{"formula": "C22H16N2", "sg": "P21/c, #14", "case": "under 2 GPa pressure", "xc": "vdW-DF", "calculated smallest direct gap [eV]": 2.091}
{"formula": "Ca2N4SrTe", "sg": "Pmn21, #31", "xc": "vdW-DF-cx", "calculated smallest direct gap [eV]": 1.686}
{"formula": "Ca4O5Zn", "sg": "I4, #79", "case": "(001) biaxial strain, ε = +0.5%", "xc": "PBEsol", "calculated smallest direct gap [eV]": 3.227}
{"formula": "AlCr", "sg": "Fd-3m, #227", "xc": "HISS", "calculated smallest direct gap [eV]": 2.183, "maximum local spin moment [Bohr magnetons]": 3.352}
{"formula": "nitrogen", "sg": "P42/mnm, #136", "case": "under 2 GPa pressure", "observed": "N2 (Pa-3): optical gap 8.5 eV (film, 6 K, VUV absorption)", "xc": "HSE06+D3", "calculated smallest direct gap [eV]": 8.942, "mh* (harmonic average over directions) [m_0]": 3.756}
{"formula": "silver fluoride", "case": "freestanding sheet, +1% equibiaxial in-plane strain", "xc": "r2SCAN", "calculated smallest direct gap [eV]": 1.806}
{"formula": "V4CrTe4", "sg": "I4/m", "xc": "HSE06", "calculated smallest direct gap [eV]": 0.897}
{"formula": "Al2As3In2Sb", "sg": "Fmm2, #42", "xc": "r2SCAN+D3(BJ)", "calculated smallest direct gap [eV]": 0.913}
{"formula": "AlAs7Ga6", "sg": "R3m, #160", "xc": "PBEsol", "calculated smallest direct gap [eV]": 0.539}
{"formula": "H2NTl", "sg": "P21/m, #11", "case": "(001) biaxial strain, ε = +1%", "xc": "B1WC", "remark": "doubtful: a label or description may not fit the structure that was computed", "calculated smallest direct gap [eV]": 1.862}
{"formula": "wurtzite ZnTe", "sg": "P63mc", "case": "+2% uniaxial strain along [11-20]", "observed": "ZnTe (P63mc): band gap 2.3 eV (nanostructure, micro-photoluminescence of single nanowires at room temperature); unstrained ZnTe (phase not stated): hole mass 0.6 m_e (300 K, zincblende and wurtzite not distinguished)", "xc": "HSE12s", "calculated smallest direct gap [eV]": 2.236, "mh* (harmonic average over directions) [m_0]": 0.328}
{"formula": "Bi4CoRh3S4", "sg": "R3, #146", "xc": "rSCAN", "calculated smallest direct gap [eV]": 0.863}